DFT results

ordered In<sub>0.2</sub>Ga<sub>0.8</sub>P<sub>0.6</sub>Sb<sub>0.4</sub> (Imm2); N12; volume: 24.1 Å³ per atom
C9H4Cl3IO (P-1), at 3 GPa; DFT (LDA); hole mass (harmonic mean over directions): 2.151 m_e
Ge3SiC4 (P-6m2), -2% uniaxial strain along [11-20]; HLE16; electron effective mass: 0.55 electron masses
Ca<sub>2</sub>Ga<sub>4</sub>O<sub>9</sub>Sr (R32); evGW0@r2SCAN; calculated smallest direct gap: 4.596 eV
AuAg4CuSn4 (Pm); SevenNet-l3i5 (machine-learned potential) (remark: without LO-TO splitting); highest zone-center phonon: 151 cm⁻¹
C24H20O4 (P21/c), at 2 GPa; rVV10; volume: 8.2 Å³ per atom; vs experimental value: C24H20O4 (P21/c) at ambient pressure: volume = 9.59 Å³/atom (270 K, diffraction)
CFSr (C2/m), under biaxial strain of -1.5% in the (001) plane; GW (G0W0@HSE06); calculated smallest direct gap: 6.893 eV
MoNiCu5 (Cm); hybrid DFT (HSE06); calculated band gap: 0.00 eV
Al<sub>3</sub>As<sub>8</sub>B<sub>3</sub>Ga<sub>2</sub> (P-6m2); rev-vdW-DF2; formation energy: 0.40 eV per atom
Fe<sub>3</sub>Mn<sub>2</sub>Pd<sub>3</sub> (Pmmm); PBEsol+DMFT (remark: not the ground state); largest lasting moment of a d shell in the paramagnet: 3.860 μB; largest instantaneous moment of a d shell: 3.961 μB
C<sub>4</sub>Nb<sub>2</sub>SiTa (P3m1), P3m1 chemical order, 10% hetero-pairs; BEEF-vdW (remark: doubtful: it includes the strain energy of another functional's geometry); formation energy: 0.05 eV per atom
ordered In<sub>0.75</sub>Ga<sub>0.25</sub>As<sub>0.5</sub>Sb<sub>0.5</sub> (Amm2), under biaxial strain of -1% in the (010) plane; DFT (r2SCAN); calculated band gap: 0.00 eV
C<sub>16</sub>H<sub>14</sub>IN<sub>3</sub>Te<sub>2</sub> (P1); rVV10 (remark: doubtful); hole mass (harmonic mean over directions): 2.323 m_e
TiGa2 (Cmmm); RPA@r2SCAN (remark: doubtful: it includes the strain energy of another functional's geometry); formation energy: -0.46 eV per atom
CuNi<sub>3</sub>Pt<sub>4</sub> (I4/mmm); MACE-MPA-0 (machine-learned potential); bulk modulus: 208 GPa
LaTiCu2Ni2 (P-3m1); DFT (PBEsol); density of states within about 0.2 eV of the Fermi level: 0.727 states/eV per atom